Simulation summary

r2SCAN+rVV10 predicts that CrPS [Pmn21] has a computed band gap of 0.52 eV. r2SCAN+rVV10 gives orthorhombic VRbTeO6 [No. 46] a frequency of the lowest-lying optical mode of 43 1/cm, a highest zone-centre vibrational frequency including the LO shift of 1008 1/cm and a frequency of Rb vibrating in phase with its periodic images of 65 1/cm. PBEsol predicts that orthorhombic Ni2La2I [No. 40] has a crystal density of 6.94 g cm⁻³ and a density of states at the Fermi level of 0.70 per eV per atom. optB86b-vdW predicts that tetragonal MoTaN [No. 129] has a cell volume per atom of 12.3 Å³/atom. Experimentally, MoTaN (P4/nmm) has a volume of 12.34 Å³/atom (diffraction). r2SCAN+rVV10 gives Tl2MgCl2 [P-3m1] a ΔH_f of -1.22 eV atom⁻¹. HSE06, intrinsic part, bands filled at 300 K predicts that hexagonal PtLaSb [No. 194] has a spin Hall conductivity (HSE06) of 33 ħ/e S/cm and a SHC for spin along the spin-current direction (HSE06) of 61 ħ/e S/cm. r2SCAN predicts that rhombohedral dihafnium selenide (Hf2Se) [No. 160] has a crystal density of 11.60 g cm⁻³, an E_coh of 5.95 eV atom⁻¹ and a density of states at the Fermi level of 0.554 per eV per atom. r2SCAN+rVV10 gives orthorhombic cesium beryllium phosphate (CsBePO4) [No. 62] a magnetization M of 0.00 μ_B/atom.